DFT results

When ScHf4N4 (I4/m) is calculated with r²SCAN, from the Fermi surface, the mean plasma energy ħω_p is 4.13 eV.
When tetragonal Hf-Ti-Ir compound HfTiIr6 (P4/mmm) is calculated with r²SCAN, from the Fermi surface, the mean plasma energy ħω_p is 5.57 eV.
When tetragonal Sc-Pd-Al compound Sc2PdAl (P4/mmm) is calculated with r²SCAN, from the Fermi surface, the mean plasma energy ħω_p is 4.08 eV.
We ran r²SCAN, from the Fermi surface on Ni3Sn4 (C2/m) and found that its mean plasma energy ħω_p is 4.84 eV.
When orthorhombic Bi2O2(BO3) (Cmc2_1) is calculated with r²SCAN+rVV10, from the Fermi surface, the mean plasma energy ħω_p is 2.24 eV.
When CsCl-type LiAl is calculated with r²SCAN, from the Fermi surface, the mean plasma energy ħω_p is 7.66 eV.
We ran r²SCAN, from the Fermi surface on rhombohedral LiHfS2 (lithium hafnium sulfide) (R3m) and found that its mean plasma energy ħω_p is 4.28 eV.
We ran r²SCAN+rVV10, from the Fermi surface on monoclinic Sc3Te2S2 (C2/m) and found that its mean plasma energy ħω_p is 2.84 eV.
We ran r²SCAN, from the Fermi surface on orthorhombic V-W-Ni compound VWNi6 (Pmm2) and found that its mean plasma energy ħω_p is 2.99 eV.
We ran r²SCAN, from the Fermi surface on FeAlSi (P4mm) and found that its mean plasma energy ħω_p is 3.71 eV.
When orthorhombic Lu4Ni2C5 (lutetium nickel carbide) (Pmm2) is calculated with r²SCAN, from the Fermi surface, the mean plasma energy ħω_p is 2.79 eV.
When spinel CuRh2S4 (Fd-3m) is calculated with r²SCAN, from the Fermi surface, the mean plasma energy ħω_p is 1.88 eV.
When Ca5Al2Bi6 (Pbam) is calculated with r²SCAN+rVV10, from the Fermi surface, the mean plasma energy ħω_p is 1.77 eV.
When HfTeS (P3m1) is calculated with r²SCAN+rVV10, from the Fermi surface, the mean plasma energy ħω_p is 0.31 eV.
We ran r²SCAN, from the Fermi surface on 2H-NbSe2 (P63/mmc) and found that its mean plasma energy ħω_p is 3.03 eV. As measured, NbSe2 (P63/mmc) has a plasma energy of 2.71 eV (in the basal plane, conductivity sum rule to 8).
We ran r²SCAN, from the Fermi surface on orthorhombic Nb-Au compound NbAu (Cmme) and found that its mean plasma energy ħω_p is 6.17 eV.